Computed values

Al₄AsGa₂Sb₅ (Pmm2, no. 25); MACE-MPA-0 (machine-learned potential) (remark: without LO-TO splitting); highest zone-center phonon: 295 cm⁻¹
In₆K (Pm3̄m, no. 221); N12 (remark: without LO-TO splitting); highest zone-center phonon: 229 cm⁻¹
Al₅Cu₃Pt₂ (P4/mmm, no. 123); EAM (force field) (remark: doubtful: it relaxed to a cell whose proportions differ from the given one's by over 8%; without LO-TO splitting); highest zone-center phonon: 306 cm⁻¹
Cd₃Se₃Te₂Zn₂ (Cm, no. 8); Stillinger-Weber (force field) (remark: without LO-TO splitting); highest zone-center phonon: 306 cm⁻¹
Au₃S₄Zr (P4̄3m, no. 215); PBEsol (remark: without LO-TO splitting); highest zone-center phonon: 357 cm⁻¹
Cr₃N₄V₄W (Amm2, no. 38); MACE-MPA-0 (machine-learned potential) (remark: without LO-TO splitting); highest zone-center phonon: 504 cm⁻¹
Al₄Ga₂HgLa (P4/mmm, no. 123); MACE-MPA-0 (machine-learned potential) (remark: doubtful: it relaxed to a cell whose proportions differ from the given one's by over 8%; without LO-TO splitting); highest zone-center phonon: 274 cm⁻¹
CrIrTiZn (F4̄3m, no. 216); PBEsol (remark: without LO-TO splitting); highest zone-center phonon: 271 cm⁻¹
Ca₅Mn₅O₁₃ (P4/m, no. 83); PET-OMat-S (machine-learned potential) (remark: not the ground state; without LO-TO splitting); highest zone-center phonon: 623 cm⁻¹
In₃MgRh (Pm3̄m, no. 221); PET-OMat-S (machine-learned potential) (remark: without LO-TO splitting); highest zone-center phonon: 249 cm⁻¹
ordered Ge₀.₇₅Si₀.₂₅ (P2₁/m, no. 11), -2% biaxial strain in the (001) plane; LDA (remark: without LO-TO splitting); highest zone-center phonon: 494 cm⁻¹
Li₃Se₄Ta (I4̄2m, no. 121); PBEsol (remark: without LO-TO splitting); highest zone-center phonon: 310 cm⁻¹
CuSSb (Pmn2₁, no. 31); MACE-MPA-0 (machine-learned potential) (remark: without LO-TO splitting); highest zone-center phonon: 269 cm⁻¹
Cr₅Mn (Cmmm, no. 65); PBEsol (remark: without LO-TO splitting); highest zone-center phonon: 327 cm⁻¹
In2Ga2PSb3 (R3m); PET-OMAD-S (machine-learned potential) (remark: without LO-TO splitting); highest zone-center phonon: 329 cm⁻¹
Mo₅V₂ (C2/m, no. 12); MACE-MPA-0 (machine-learned potential) (remark: without LO-TO splitting); highest zone-center phonon: 279 cm⁻¹
Fe₃NiPt₂ (C2/m, no. 12); MACE-MPA-0 (machine-learned potential) (remark: without LO-TO splitting); highest zone-center phonon: 246 cm⁻¹
tetragonal strontium titanium oxide, -1% biaxial strain in the (001) plane; PBEsol (remark: without LO-TO splitting); highest zone-center phonon: 829 cm⁻¹; vs expt.: unstrained SrTiO3 (cubic perovskite, Pm-3m): highest zone-centre phonon 546 cm⁻¹ (earlier experimental reports)
MoNb (Pm3̄m, no. 221); PET-OMat-S (machine-learned potential) (remark: without LO-TO splitting); highest zone-center phonon: 249 cm⁻¹
Co₃Nb₂Rh (R3̄m, no. 166); MACE-MPA-0 (machine-learned potential) (remark: without LO-TO splitting); highest zone-center phonon: 310 cm⁻¹
O₃SrZn₂ (Immm, no. 71); PBEsol (remark: without LO-TO splitting); highest zone-center phonon: 580 cm⁻¹
BaCd₂Rb₂S₄ (C2/m, no. 12); PET-MAD-S 1.6 (machine-learned potential) (remark: without LO-TO splitting); highest zone-center phonon: 286 cm⁻¹
CaF₆NaY (P3, no. 143); PET-MAD-S 1.6 (machine-learned potential) (remark: without LO-TO splitting); highest zone-center phonon: 434 cm⁻¹
Mg₂O₄Pd (Cmmm, no. 65); MACE-MPA-0 (machine-learned potential) (remark: without LO-TO splitting); highest zone-center phonon: 482 cm⁻¹
Al₇Cd₂Y₃ (R3̄m, no. 166); PET-MAD-S 1.6 (machine-learned potential) (remark: without LO-TO splitting); highest zone-center phonon: 369 cm⁻¹
LaIn2BiTe4 (P2/m); PBEsol (remark: without LO-TO splitting); highest zone-center phonon: 137 cm⁻¹
Fe₃Ir (P4/mmm, no. 123); PET-OMat-S (machine-learned potential) (remark: without LO-TO splitting); highest zone-center phonon: 276 cm⁻¹
zinc blende magnesium sulphide; PBEsol (remark: doubtful: two programs disagree under PBEsol; without LO-TO splitting); highest zone-center phonon: 334 cm⁻¹; vs expt.: MgS (Fm-3m): highest zone-centre phonon 240 cm⁻¹ (infrared spectroscopy)
InNiPd₄ (Cmmm, no. 65); PET-OMat-S (machine-learned potential) (remark: without LO-TO splitting); highest zone-center phonon: 202 cm⁻¹
Lu₅N₃O₃ (Pmm2, no. 25); PBEsol (remark: without LO-TO splitting); highest zone-center phonon: 712 cm⁻¹
AgSb₃Sn₂ (Cm, no. 8); MACE-MPA-0 (machine-learned potential) (remark: without LO-TO splitting); highest zone-center phonon: 171 cm⁻¹
Fe₃SiTe₂ (P6₃/mmc, no. 194); rVV10 (remark: without LO-TO splitting); highest zone-center phonon: 392 cm⁻¹